crystal	symmetry	system	theory	result	experimental value
Al₅GaPAs₅	No. 156	biaxial ε_∥ = -1.2%, (0001) plane	evGW0@r²SCAN	computed direct band gap 2.615 eV	-
B₂NP	No. 115	biaxial ε_∥ = +2.4%, (110) plane	HSEsol	computed direct band gap 2.055 eV	-
Be₂Cd₄STe₅	No. 156	-	HSE06	computed direct band gap 1.399 eV; directionally averaged hole effective mass (harmonic mean) 0.307 m_0	-
hexagonal perovskite Ta₄Ba₅O₁₅	-	biaxial ε_∥ = +3%, (0001) plane	LDA	computed direct band gap 2.861 eV	-
ordered Ga₀.₅Al₀.₅As	No. 156	under biaxial strain of +1.5% in the (0001) plane, other dimensions fixed	HSE06	computed direct band gap 1.380 eV	-
RbSiH₂	No. 5	biaxial ε_∥ = +1%, (100) plane	HSE03	computed direct band gap 2.816 eV	-
RhYLiSb	No. 216	-	r²SCAN50	computed direct band gap 2.476 eV	-
AlCdSiN₃	No. 4	under biaxial strain of +3% in the (100) plane, other dimensions fixed	GLLB-SC	computed direct band gap 3.703 eV	-
Ga₄InP₃As₂	No. 160	uniaxially strained by +1% along [112̄0]	HSE06	computed direct band gap 1.528 eV; strain energy per atom 0.846 meV/atom; uniaxial stress (tension positive) 1.204 GPa	-
CdSiS₃	No. 148	-	r²SCAN+D3(BJ)-ATM	computed direct band gap 1.981 eV	-
Cd₂MgS₃	No. 119	uniaxially strained by +1.5% along [001]	HSE06	computed direct band gap 2.741 eV	-
GaAl2P2Sb	I-4m2	at 1 GPa	HSE12	computed direct band gap 1.988 eV	-
SrClI	No. 62	-	SCAN0	computed direct band gap 5.803 eV	-
Sn₄AsI₅	No. 12	-	DSH	computed direct band gap 0.687 eV	-
LiO	No. 189	uniaxially strained by +3% along [11̄00]	PBEsol0	computed direct band gap 5.759 eV	unstrained LiO (P63/mmc): optical gap 3.0 eV (powder, 295 K, UV/Vis diffuse reflectance)
ZnBeTe₂	No. 115	-	GLLB-SC	computed direct band gap 3.014 eV	-
GeSi5N8	F-43m	-	LDA	computed direct band gap 3.477 eV	-
Y₂H₂SeS₃	No. 6	uniaxially strained by -1.5% along [010]	HSE06+D3(BJ)	computed direct band gap 2.986 eV; strain energy per atom 1.205 meV/atom; uniaxial stress (tension positive) -1.239 GPa	-
FeB₂	No. 62	-	PBE0	computed direct band gap 2.033 eV	-
AlNaH₄	No. 63	-	DD-RSH-CAM	computed direct band gap 8.116 eV	-
Ba3SnTi2O9	P-3m1	-	HSE12s	computed direct band gap 4.511 eV	-
Au₂SbAsS₄	No. 1	under biaxial strain of -3% in the (010) plane, other dimensions fixed	HSEsol	computed direct band gap 2.086 eV	-
MgSiO₃	No. 11	-	r²SCAN+D3(BJ)	computed direct band gap 5.836 eV	MgSiO3 (enstatite, Pbca): band gap 8.8 eV (300 K, normal-incidence specular reflectance)
wurtzite ZnTe	-	-	DD-RSH-CAM	computed direct band gap 2.506 eV	ZnTe (P63mc): band gap 2.3 eV (nanostructure, micro-photoluminescence of single nanowires at room temperature)